{"formula": "tetragonal lithium tantalum oxide Li3TaO4", "sg": "I-42m", "case": "in the unit cell of Li3VO4", "xc": "PBEsol", "min. optical phonon freq. at Γ (imag. as negative) [cm⁻¹]": 243.4, "mean high-frequency relative permittivity": 3.249, "isotropically averaged refractive index n(λ → ∞)": 1.802, "birefringence n∥ − n⊥ relative to the optic axis": -0.014}
{"formula": "AgCu5", "sg": "P4/mmm", "case": "+1.5% uniaxial strain along [110], other dimensions held", "xc": "WC", "theoretical energy band gap [eV]": 0.00}
{"formula": "triclinic zirconium tungsten oxide Zr3WO8", "sg": "P1", "xc": "rSCAN", "remark": "doubtful: it includes the strain energy of another functional's geometry", "excess enthalpy over a mechanical mixture of P21/c ZrO2 and P21/c WO2 [meV per atom]": 77.67}
{"formula": "Heusler GdPd2In", "case": "biaxially strained by -1% in the (001) plane", "xc": "WC", "density of electronic states g(E) within roughly 0.2 eV on either side of the Fermi level [states/eV per atom]": 0.563, "average Fermi velocity [10⁵ m/s]": 6.133, "spin polarisation near the Fermi level [%]": -1.50, "maximum local spin moment [Bohr magnetons]": 6.987}
{"formula": "cubic intermetallic Cu2Ag", "sg": "Fd-3m", "xc": "PBEsol", "remark": "without LO-TO splitting", "maximum zone-center phonon frequency (no LO-TO splitting) [cm⁻¹]": 341}
{"formula": "rhombohedral Rb3ScAl2Sb3H3", "sg": "R3", "xc": "r2SCAN0", "theoretical energy band gap [eV]": 3.21}
{"formula": "Ta2NbMn3Co3Ga3", "sg": "Imm2", "xc": "r²SCAN", "transverse elastic wave velocity in the polycrystal [km s⁻¹]": 3.439, "Debye temperature from elastic constants [K]": 486.5}
{"formula": "tetragonal HfZr2GeO8", "sg": "I-42m", "xc": "vdW-DF3-opt2", "excess enthalpy over a mechanical mixture of I-42m Zr3GeO8 and I-42m Hf3GeO8 [meV per atom]": 0.379}
{"formula": "monoclinic Pb6Bi3IBr2", "sg": "C2/m", "xc": "PBEsol", "remark": "without LO-TO splitting", "maximum zone-center phonon frequency (no LO-TO splitting) [cm⁻¹]": 100}
{"formula": "trirutile-type MgBi2O6", "case": "biaxially strained by +1% in the (001) plane", "xc": "CAM-B3LYP", "theoretical minimum vertical band gap [eV]": 3.985, "expt.": "unstrained MgBi2O6 (P42/mnm): band gap = 1.8 eV (powder, optical band gap)"}
{"formula": "Nb5Pt", "sg": "C2/m", "xc": "PET-MAD-S 1.6 (machine-learned potential)", "min. optical phonon freq. at Γ (imag. as negative) [cm⁻¹]": 91.18}
{"formula": "hexagonal hafnium zinc carbide Hf2ZnC", "sg": "P63/mmc", "xc": "WC", "density of electronic states g(E) within roughly 0.2 eV on either side of the Fermi level [states/eV per atom]": 0.618}
{"formula": "SnPtGe", "sg": "F-43m", "xc": "HSE06", "remark": "doubtful: it includes the strain energy of another functional's geometry", "enthalpy of formation [eV atom⁻¹]": -0.41}
{"formula": "aluminum nitride AlN", "case": "+1.5% shear deformation between [0001] and [1-100]", "xc": "r2SCANh", "theoretical minimum vertical band gap [eV]": 5.699, "energy relative to the unstrained structure [meV per atom]": 0.916, "shearing stress (τ) [GPa]": 1.904, "expt.": "unstrained AlN (P63mc): band gap = 6.28 eV"}
{"formula": "Sr2Ca2Zn2Bi3As", "sg": "Cm", "xc": "PBEsol", "Voigt–Reuss–Hill shear modulus [GPa]": 25.23, "isotropic Young's modulus in the Voigt–Reuss–Hill (VRH) scheme [GPa]": 62.31, "maximum phonon frequency at Γ (simulation cell) [cm⁻¹]": 232.9, "excess enthalpy over a mechanical mixture of Cmc21 SrCaZnAs2 and Cmc21 SrCaZnBi2 [meV per atom]": 8.944, "ν_VRH": 0.235, "polycrystalline P-wave velocity [km s⁻¹]": 3.401}
{"formula": "orthorhombic ordered Ta0.5Nb0.5Cr2C2N", "sg": "Imm2", "xc": "HSE06", "enthalpy of formation [eV atom⁻¹]": 0.05}